DFT results

HSE06 hybrid DFT gives MgCdGeCl6 (No. 102) a theoretical minimum direct band gap of 4.29 eV and a theoretical band gap with SOC of 4.23 eV. HSE06 hybrid DFT gives Na3Ca2YbBiSb2 (No. 38) a theoretical minimum direct band gap of 1.10 eV, a theoretical band gap with SOC of 0.79 eV and a theoretical E_g^dir (with SOC) of 0.79 eV. r2SCAN meta-GGA predicts that La6N3S4Br (No. 62) has a theoretical minimum direct band gap of 1.88 eV. HSE06 hybrid DFT gives C10H10Br2Cl6N2Sn (P21/c) a theoretical minimum direct band gap of 4.21 eV, a theoretical band gap with SOC of 4.21 eV and a theoretical E_g^dir (with SOC) of 4.21 eV. HSE06 hybrid DFT predicts that SbPS4 (No. 20) has a theoretical minimum direct band gap of 2.77 eV, a theoretical band gap with SOC of 2.52 eV and a theoretical E_g^dir (with SOC) of 2.66 eV. GW (G0W0@r²SCAN) predicts that HP-Bi2O3 (P31c) has a theoretical minimum direct band gap of 2.82 eV, a Z factor at the valence band edge of 0.76, a quasi-particle pole strength at the conduction band bottom of 0.82, a theoretical band gap with SOC of 2.70 eV and a theoretical E_g^dir (with SOC) of 2.70 eV. Measurements on Bi2O3 (α, monoclinic, P21/c) find a band gap of 2.8 eV. Measurements on Bi2O3 (β, tetragonal, P-421c) find a band gap of 2.58 eV. HSE06 hybrid DFT gives RaGdFe2O5 (P4/mmm) a theoretical minimum direct band gap of 1.52 eV and a theoretical band gap with SOC of 1.49 eV. HSE06 hybrid DFT predicts that PrBi2O4Br (P4/mmm) (remark: 4f levels left out) has a theoretical minimum direct band gap of 2.81 eV, a theoretical band gap with SOC of 1.93 eV and a theoretical E_g^dir (with SOC) of 2.67 eV. HSE06 hybrid DFT gives PbFCl-type EuOCl (P4/nmm) a theoretical minimum direct band gap of 2.58 eV. HSE06 hybrid DFT predicts that CsTlPaBr6 (No. 163) has a theoretical minimum direct band gap of 3.19 eV. HSE06 hybrid DFT predicts that AcAsO3 (No. 11) has a theoretical minimum direct band gap of 4.24 eV, a theoretical band gap with SOC of 4.23 eV and a theoretical E_g^dir (with SOC) of 4.23 eV. r²SCAN+rVV10 predicts that Sr3Pm2UP6 (C2/m) (remark: 4f levels left out) has a theoretical minimum direct band gap of 0.77 eV, a theoretical band gap with SOC of 0.65 eV and a theoretical E_g^dir (with SOC) of 0.65 eV. HSE06 hybrid DFT predicts that ZnScInS3 (No. 63) has a theoretical minimum direct band gap of 2.37 eV and a theoretical band gap with SOC of 2.05 eV. r2SCAN meta-GGA gives BaTm2ZnO5 (No. 62) (remark: 4f levels left out) a theoretical minimum direct band gap of 3.68 eV. r²SCAN+rVV10 gives ordered Sr0.5Ca0.5Se (No. 194) a theoretical minimum direct band gap of 2.98 eV. HSE06 hybrid DFT gives PrPmIn2Te4 (No. 10) (remark: 4f levels left out) a theoretical minimum direct band gap of 0.28 eV. HSE06 hybrid DFT predicts that KNaPbF6 (P-31c) has a theoretical minimum direct band gap of 5.84 eV, a theoretical band gap with SOC of 5.84 eV and a theoretical E_g^dir (with SOC) of 5.84 eV. r²SCAN+rVV10 predicts that Cs4OBrF (No. 11) has a theoretical minimum direct band gap of 2.04 eV. HSE06 hybrid DFT gives KH3Se2O8 (No. 14) a theoretical minimum direct band gap of 5.84 eV and a theoretical band gap with SOC of 5.83 eV. r2SCAN meta-GGA gives Gd2MoO6 (No. 121) a theoretical minimum direct band gap of 4.07 eV. Experimentally, Gd2MoO6 (C2/c) has a band gap of 3.28 eV (powder, absorption edge from reflection spectrum). HSE06 hybrid DFT predicts that Cs3Pm2TbSe6 (No. 12) (remark: 4f levels left out) has a theoretical minimum direct band gap of 2.97 eV. HSE06 hybrid DFT gives Sr4MnN4 (No. 2) a theoretical minimum direct band gap of 0.89 eV. r²SCAN+rVV10 predicts that K6Au2I3Cl (No. 12) has a theoretical minimum direct band gap of 3.63 eV and a theoretical band gap with SOC of 3.26 eV. HSE06 hybrid DFT predicts that RbGaThBr6 (P-31c) has a theoretical minimum direct band gap of 4.49 eV, a theoretical band gap with SOC of 4.42 eV and a theoretical E_g^dir (with SOC) of 4.42 eV. HSE06 hybrid DFT predicts that Ge(PO4)F (Pnma) has a theoretical minimum direct band gap of 5.47 eV and a theoretical band gap with SOC of 5.47 eV. r²SCAN+rVV10 gives CuH2C10O4F12 (P-1) a theoretical minimum direct band gap of 2.13 eV. r²SCAN+rVV10 gives In4Br3F (Pmn21) a theoretical minimum direct band gap of 1.63 eV. HSE06 hybrid DFT predicts that NaAc(CO3)2 (No. 26) has a theoretical minimum direct band gap of 6.77 eV, a theoretical band gap with SOC of 6.71 eV and a theoretical E_g^dir (with SOC) of 6.77 eV. HSE06 hybrid DFT predicts that Hg2GeSiAs4 (No. 82) has a theoretical minimum direct band gap of 0.10 eV and a theoretical band gap with SOC of 0.00 eV. HSE06 hybrid DFT gives ReF5 (C2/c) a theoretical minimum direct band gap of 2.65 eV. HSE06 hybrid DFT predicts that MnFeS2 (No. 115) has a theoretical minimum direct band gap of 2.76 eV. HSE06 hybrid DFT gives K2RuBr2Cl4 (Fmmm) a theoretical minimum direct band gap of 1.76 eV.